Cu2CdSnSeTe3 (space group Cm), uniaxial [100] strain of -3%
functional: DFT-PBEsol
mean atomic volume: 27.8 A^3/atom

AlB2-type CrB2, biaxial ε_∥ = +1.5%, (0001) plane
functional: PET-OMat-S (machine-learned potential)
mean atomic volume: 7.7 A^3/atom
experiment: unstrained CrB2 (P6/mmm): volume = 7.82 Å³/atom (diffraction)

MnB2GeO6 (space group R-3), FM state
functional: DFT-r2SCAN
mean atomic volume: 9.2 A^3/atom

Ba2Pd4Sn3Bi (space group P-4m2)
functional: DFT-PBEsol
mean atomic volume: 24.3 A^3/atom